{"compound": "Rh2InSn", "system": "(100) slab, slab thickness ca. 9 Å, Miller indices {110} in the underlying cubic lattice, Fe substitution at the outermost In positions", "method": "DFT (r2SCAN)", "calculated band gap [eV]": 0.00}
{"compound": "MgLaZn2In", "space_group": "I-4m2", "system": "(100)-oriented surface, 8.8 Å thick", "method": "hybrid DFT (HSE06)", "calculated band gap [eV]": 0.00}
{"compound": "Sb3AsS6", "space_group": "P21/m", "system": "two-dimensional crystal, 1L", "method": "HSE06+D3(BJ)", "calculated band gap [eV]": 1.61}
{"compound": "MgSn2O3", "space_group": "Pmmn", "method": "HSE06+D3", "calculated band gap [eV]": 1.55}
{"compound": "Na3ErCl6", "space_group": "P21/c", "system": "(010)-oriented surface, 3.6 Å thick", "method": "DFT (PBEsol)", "remark": "doubtful: the gap is so narrow that the bands may be crossed or inverted", "calculated band gap [eV]": 0.05}
{"compound": "BaCo2B2", "space_group": "I4/mmm", "system": "(100)-oriented surface, 12.6 Å thick", "method": "HSE12", "calculated band gap [eV]": 0.00}
{"compound": "TlHgCl3", "space_group": "Pnma", "system": "(010) surface, 4.3 Å film", "measured": "bulk TlHgCl3 (Pnma): band gap 2.74 eV (single crystal, 292 K, optical absorption edge)", "method": "hybrid DFT (HSE06)", "calculated band gap [eV]": 4.26}
{"compound": "Ti3MoC3N", "space_group": "Cm", "method": "r2SCAN+SOC", "calculated band gap [eV]": 0.00}
{"compound": "SrPdSb", "space_group": "P-6m2", "system": "(11-20)-oriented surface, 6.8 Å thick", "method": "hybrid DFT (HSE06)", "calculated band gap [eV]": 0.00}
{"compound": "Mg2HgZnSe4", "space_group": "Cm", "method": "DFT (PBEsol)", "calculated band gap [eV]": 0.53}
{"compound": "Ti2MoAu", "space_group": "P4/mmm", "system": "(110)-oriented surface, 6.8 Å thick", "method": "HSEsol", "calculated band gap [eV]": 0.00}
{"compound": "HfTa4Nb5", "space_group": "P4/mmm", "method": "hybrid DFT (HSE06)", "calculated band gap [eV]": 0.00}
{"compound": "CuGePS", "space_group": "R3m", "method": "hybrid DFT (HSE06)", "calculated band gap [eV]": 0.64}
{"compound": "MoReS4", "space_group": "Cm", "system": "two-dimensional crystal, 2L", "method": "vdW-DF-C09", "calculated band gap [eV]": 0.28}
{"compound": "MgScPt", "space_group": "P-62m", "method": "hybrid DFT (HSE06)", "calculated band gap [eV]": 0.00}
{"compound": "Fe2Co4Ni3Pd", "space_group": "P1", "method": "DFT (PBEsol)", "calculated band gap [eV]": 0.00}